formula  symmetry  case  functional  remark  result  experiment
Sc4Ru3Ga  R-3m  -  SevenNet-l3i5 (machine-learned potential)  -  volume per atom 17.0 Å³/atom  -
Ga2Te5  I4/m  Ta substituting for Ga, 1 in 8  DSH  doubtful  calculated widest band gap in the vicinity of the Fermi level 0.690 eV  Ga2Te5 (I4/m): smallest direct gap = 1.36 eV (film, optical absorption corrected for scattering)
MgZn5STe2Se3  Pm  -  HSE06 hybrid DFT  -  volume per atom 24.9 Å³/atom  -
TaRuRhGa  I-4m2  (100) facet, 8.2 Å film  TM  -  average DOS within approximately ±0.2 eV of the Fermi level 0.744 states/eV per atom  -